DFT results

Q: What does GW (G0W0 from HSE06) give for Al2PAs (space group Pmn21) (+2.4% strain applied along the [010] axis)?
A: The computed energy band gap is 2.24 eV.

Task: estimate the r2SCAN meta-GGA result for ZnCd4O5 (space group R3m) (remark: doubtful: the gap is so narrow that the bands may be crossed or inverted).
Answer: computed energy band gap 0.11 eV
As measured, Cd0.8Zn0.2O (alloy, Fm-3m) has an optical gap of 2.52 eV (film, Optical gap).

Q: What does r2SCAN meta-GGA give for Li7TaO6 (space group R3) (+1.5% shear strain between [11-20] and [1-100])?
A: The computed energy band gap is 4.97 eV.

Q: What does N12-SX give for Ga2InN2Sb (space group P3m1) (lattice fixed to that of InAl2N2Sb)?
A: The computed energy band gap is 0.00 eV.

Q: What does HSE06@PBE give for LaSeF (space group P63/mmc) (+2% biaxial strain in the (0001) plane)?
A: The computed energy band gap is 2.72 eV.
Experimentally, unstrained LaSeF (P63/mmc) has a band gap of 2.81 eV (powder, diffuse reflectance).

Task: estimate the HSE06 hybrid DFT result for MgCa4Sr (space group P4/mmm).
Answer: computed energy band gap 0.00 eV

Q: What does HSEsol give for GaNiIrMg (space group F-43m)?
A: The computed energy band gap is 0.00 eV.

Q: What does CAM-B3LYP give for TaSrNO2 (space group Ima2) (under biaxial strain of -3% in the (001) plane)?
A: The computed energy band gap is 4.57 eV.
Experiment gives unstrained TaSrNO2 (I4/mcm) a band gap of 2.1 eV.